First-principles data

We ran sX-LDA on As substituting for S (site 5 of 5) in MgZn5S5Te [P3m1] (1 in 15) and found that its calculated widest gap near the Fermi level is 1.440 eV, its calculated gap between filled and empty levels is 0.000 eV and its largest spin moment on one atom is 0.166 μB.
When neutral Hᵢ in orthorhombic Pt₃Rb₂S₄ [Fmmm] (36-site supercell) is calculated with RS-DDH (remark: doubtful), the calculated widest gap near the Fermi level is 1.388 eV.
We ran HSE06 on Br_{O} in B8 BaO (with 4.17% bromine) and found that its calculated widest gap near the Fermi level is 3.788 eV and its calculated gap between filled and empty levels is 0.000 eV. Experiment gives undoped BaO (rocksalt, Fm-3m) a band gap of 4.0 eV.
When Mg_{Li} in monoclinic LiO [C2/m] (with 4.17% magnesium) is calculated with PBEsol (remark: doubtful), the calculated widest gap near the Fermi level is 1.561 eV. When undoped LiO (P63/mmc) is measured, the optical gap is 3.0 eV (powder, 295 K, UV/Vis diffuse reflectance).
When Se substituting for O (site 1 of 4) in Sr2GeO4 [P21/c] (1 in 16) is calculated with DD-r2SCANH, the calculated widest gap near the Fermi level is 6.050 eV and the calculated gap between filled and empty levels is 6.050 eV.
When Sb_{Se} (next to 1 Hg and 3 Mg) in orthorhombic HgMgSe₂ [Pmn2₁] (1 out of 16) is calculated with HSE06, the calculated widest gap near the Fermi level is 0.862 eV and the calculated gap between filled and empty levels is 0.000 eV.
We ran HSEsol on Nb substituting for U in K2UO4 [Cmmm] (25% Nb) and found that its calculated widest gap near the Fermi level is 3.167 eV, its calculated gap between filled and empty levels is 0.540 eV, its net spin moment of the cell is 1 μB and its largest spin moment on one atom is 0.238 μB.
When neutral V_{O} (site 1 of 2) in monoclinic PuNa₅O₆ [C2/m] (36-site supercell) is calculated with r²SCAN (remark: doubtful), the calculated widest gap near the Fermi level is 0.493 eV.
We ran rVV10 on AsOF [Cc] and found that its calculated widest gap near the Fermi level is 3.835 eV and its calculated gap between filled and empty levels is 3.835 eV.
When N_{P} (site 1 of 8) in monoclinic Al₃Ga₅P₈ [Pm] (1 out of 16) is calculated with r²SCAN, the calculated widest gap near the Fermi level is 0.794 eV and the calculated gap between filled and empty levels is 0.794 eV.
We ran HISS on neutral V_{F} (2-fold site) in monoclinic AlTlF₄ [C2/c] (24-site supercell) and found that its calculated widest gap near the Fermi level is 3.587 eV, its calculated gap between filled and empty levels is 1.113 eV, its net spin moment of the cell is 1 μB and its largest spin moment on one atom is 0.033 μB.
We ran OFR2 on a neutral N vacancy (site 5 of 7) in Sc4InAl2N7 [Cm] (42-atom cell) and found that its calculated widest gap near the Fermi level is 1.034 eV and its calculated gap between filled and empty levels is 0.000 eV.
We ran DD-r2SCANH on Se_{Te} in monoclinic K₂TeS₃ [P2₁/c] (1 out of 4) and found that its calculated widest gap near the Fermi level is 4.205 eV and its calculated gap between filled and empty levels is 4.205 eV.
We ran mBJ on Na4MgSi2Se6 [C2] and found that its calculated widest gap near the Fermi level is 3.790 eV and its calculated gap between filled and empty levels is 3.790 eV. When Na4MgSi2Se6 (C2) is measured, the band gap is 2.85 eV (monoclinic).
We ran r2SCAN+rVV10 on Te substituting for B in CuBS2 [I-42d] (1 in 8) and found that its calculated widest gap near the Fermi level is 0.599 eV and its calculated gap between filled and empty levels is 0.000 eV. Measurements on undoped CuBS2 (I-42d) find a band gap of 3.61 eV (powder, UV-Vis diffuse reflectance).
When Cl_{Te} (site 3 of 3) in orthorhombic Pb₆SeTe₅ [Pmmm] (1 out of 10) is calculated with HSE06, the calculated widest gap near the Fermi level is 0.616 eV and the calculated gap between filled and empty levels is 0.000 eV.
We ran GW (G0W0@r2SCAN) on monoclinic K₃GeSe₃ [C2/m] and found that its calculated widest gap near the Fermi level is 3.733 eV and its calculated gap between filled and empty levels is 3.733 eV.
We ran r2SCAN50 on trigonal Cd₂RuC₆N₆ [P3̄1m] and found that its calculated widest gap near the Fermi level is 7.278 eV and its calculated gap between filled and empty levels is 7.278 eV.
We ran r2SCAN+rVV10 on monoclinic AlGaCu₂S₂Se₂ [C2] and found that its calculated widest gap near the Fermi level is 1.312 eV and its calculated gap between filled and empty levels is 1.312 eV.
We ran HSE06 on Sr substituting for Mg in MgO [Fm-3m] (1 in 27) and found that its calculated widest gap near the Fermi level is 6.274 eV and its calculated gap between filled and empty levels is 6.274 eV. Experimentally, undoped MgO (Fm-3m) has a band gap of 7.8 eV.
We ran rVV10 on Te_{S} in beta-GaS [P6₃/mmc] (1 out of 16) and found that its calculated widest gap near the Fermi level is 0.975 eV and its calculated gap between filled and empty levels is 0.975 eV. In the lab, undoped GaS (P63/mmc) shows a band gap of 2.5 eV.
We ran SCAN+rVV10 on neutral V_{P} (site 4 of 4) in orthorhombic Ga₆InP₇ [Imm2] (28-site supercell) and found that its calculated widest gap near the Fermi level is 0.899 eV and its calculated gap between filled and empty levels is 0.000 eV.
When a neutral Al interstitial in LiAlSi2O6 [C222] (40-atom cell) is calculated with HSE06, the calculated widest gap near the Fermi level is 2.979 eV, the calculated gap between filled and empty levels is 1.688 eV, the net spin moment of the cell is 1 μB and the largest spin moment on one atom is 0.059 μB.
When Si_{C} in monoclinic LiCO₂ [P2₁/c] (with 25% silicon) is calculated with HSE06, the calculated widest gap near the Fermi level is 4.864 eV and the calculated gap between filled and empty levels is 4.864 eV.